DFT results

Task: estimate the DFT-PBEsol result for AlCoNiTi in No. 216 (P = 8 GPa) (remark: without LO-TO splitting).
Answer: highest zone-center phonon frequency 361 cm⁻¹

Q: What does DFT-r2SCAN give for Ag₃AuPt₂ in No. 123 (P = 3 GPa) (remark: without LO-TO splitting)?
A: The highest zone-center phonon frequency is 184 cm⁻¹.

Q: What does SevenNet-l3i5+D3(BJ) (machine-learned potential) give for S₅Sr₄Zn in No. 139 (remark: without LO-TO splitting)?
A: The highest zone-center phonon frequency is 373 cm⁻¹.

When AlP (zincblende, F-43m) is measured, the zone-centre TO phonon is 439.4 cm⁻¹ (single crystal).
Q: What does DFT-HSE06 give for NaCl-type AlP (remark: without LO-TO splitting)?
A: The highest zone-center phonon frequency is 225 cm⁻¹.

Q: What does DFT-r2SCAN give for As₂Mg₂PSbSi₂ in No. 5 (under biaxial strain of -1.5% in the (001) plane) (remark: without LO-TO splitting)?
A: The highest zone-center phonon frequency is 465 cm⁻¹.

Q: What does PET-OMAD-S (machine-learned potential) give for AsMg₂PRb₂ in No. 99 (remark: without LO-TO splitting)?
A: The highest zone-center phonon frequency is 309 cm⁻¹.

Q: What does PET-MAD-S 1.6 (machine-learned potential) give for MoNb₂Ta in No. 71 (remark: without LO-TO splitting)?
A: The highest zone-center phonon frequency is 188 cm⁻¹.

Task: estimate the DFT-r2SCAN result for BaPb₃Se₄ in No. 65 (remark: without LO-TO splitting).
Answer: highest zone-center phonon frequency 153 cm⁻¹

Q: What does MACE-MPA-0 (machine-learned potential) give for ordered GaP₀.₅Sb₀.₅ in No. 160 (under biaxial strain of +2.4% in the (0001) plane) (remark: without LO-TO splitting)?
A: The highest zone-center phonon frequency is 345 cm⁻¹.

Task: estimate the DFT-PBEsol result for MgHg2Zn3Se6 in P3m1 (remark: without LO-TO splitting).
Answer: highest zone-center phonon frequency 307 cm⁻¹

Task: estimate the DFT-r2SCAN result for Au₂MgSn₂Sr in No. 164 (using the SrMgAu₂Ga₂ cell parameters) (remark: without LO-TO splitting).
Answer: highest zone-center phonon frequency 236 cm⁻¹

Q: What does PET-MAD-S 1.6+D3(BJ) (machine-learned potential) give for O₂Po in No. 225 (under biaxial strain of +2% in the (001) plane) (remark: without LO-TO splitting)?
A: The highest zone-center phonon frequency is 469 cm⁻¹.

Task: estimate the PET-OMAD-S (machine-learned potential) result for Be₄CdS₅ in No. 119 (remark: without LO-TO splitting).
Answer: highest zone-center phonon frequency 630 cm⁻¹

Task: estimate the DFT-r2SCAN result for ordered Mg₀.₂Hg₀.₈O in No. 87 (using the MgCd₄O₅ cell parameters) (remark: without LO-TO splitting).
Answer: highest zone-center phonon frequency 454 cm⁻¹

Q: What does PET-OMat-S (machine-learned potential) give for CoCuAu8 in Cmmm (remark: not the ground state; doubtful: it relaxed to a cell whose proportions differ from the given one's by over 8%; without LO-TO splitting)?
A: The highest zone-center phonon frequency is 187 cm⁻¹.

Q: What does rVV10+U+SOC give for CeO₄Sn in No. 123 (under biaxial strain of -3% in the (001) plane) (remark: without LO-TO splitting)?
A: The highest zone-center phonon frequency is 601 cm⁻¹.

Task: estimate the DFT-PBEsol result for CuRu₂ in No. 187 (remark: without LO-TO splitting).
Answer: highest zone-center phonon frequency 285 cm⁻¹

Task: estimate the SevenNet-0 (machine-learned potential) result for ordered In₀.₅Al₀.₅P in No. 115 (P = 0.5 GPa) (remark: without LO-TO splitting).
Answer: highest zone-center phonon frequency 393 cm⁻¹

Task: estimate the DFT-PBEsol result for cubic inverse perovskite Ca₃GeO (P = 8 GPa) (remark: without LO-TO splitting).
Answer: highest zone-center phonon frequency 430 cm⁻¹

Task: estimate the optB88-vdW result for AlS₄W in No. 65 (remark: without LO-TO splitting).
Answer: highest zone-center phonon frequency 431 cm⁻¹

Task: estimate the DFT-HSE06 result for BiNY₂ in No. 129 (under biaxial strain of +1% in the (110) plane) (remark: without LO-TO splitting).
Answer: highest zone-center phonon frequency 502 cm⁻¹

Task: estimate the SevenNet-l3i5 (machine-learned potential) result for CaCu₂S₄Si in No. 121 (uniaxial strain ∥ [100]: -0.8%) (remark: without LO-TO splitting).
Answer: highest zone-center phonon frequency 489 cm⁻¹

Q: What does PET-OMAD-S (machine-learned potential) give for NbRu₆Ti in No. 123 (remark: without LO-TO splitting)?
A: The highest zone-center phonon frequency is 246 cm⁻¹.

Q: What does DFT-r2SCAN give for ordered Sn₂.₅Si₀.₅C in No. 160 (remark: without LO-TO splitting)?
A: The highest zone-center phonon frequency is 582 cm⁻¹.

Task: estimate the DFT-r2SCAN result for CdPb₃Se₆Sn₂ in No. 38 (remark: without LO-TO splitting).
Answer: highest zone-center phonon frequency 156 cm⁻¹

Task: estimate the PET-OMat-S (machine-learned potential) result for Bi2O2S in P-3m1 (-1% biaxial strain in the (0001) plane) (remark: without LO-TO splitting).
Answer: highest zone-center phonon frequency 375 cm⁻¹

Q: What does DFT-PBEsol give for FLi₃O₄Se in No. 215 (remark: without LO-TO splitting)?
A: The highest zone-center phonon frequency is 844 cm⁻¹.

Q: What does MACE-MPA-0 (machine-learned potential) give for Ga₂N₅ScY₂ in No. 160 (using the ScIn₂Ga₂N₅ cell parameters) (remark: without LO-TO splitting)?
A: The highest zone-center phonon frequency is 676 cm⁻¹.

When unstrained S2Sn (P-3m1) is measured, the highest zone-centre phonon is 339 cm⁻¹ (single crystal, room-temperature far-infrared reflectivity).
Q: What does PET-OMAD-S+D3(BJ) (machine-learned potential) give for berndtite (S₂Sn) in No. 164 (+1.5% shear, axes [0001] and [112̄0]) (remark: doubtful: it relaxed to a cell whose proportions differ from the given one's by over 8%; without LO-TO splitting)?
A: The highest zone-center phonon frequency is 334 cm⁻¹.

Q: What does DFT-r2SCAN give for ordered In₀.₂Ga₀.₈P in No. 82 (remark: without LO-TO splitting)?
A: The highest zone-center phonon frequency is 381 cm⁻¹.

Task: estimate the DFT-PBEsol result for AlRh₃Y₂ in No. 166 (remark: without LO-TO splitting).
Answer: highest zone-center phonon frequency 381 cm⁻¹

Task: estimate the DFT-PBEsol result for AgHf₂Ti in No. 123 (remark: without LO-TO splitting).
Answer: highest zone-center phonon frequency 240 cm⁻¹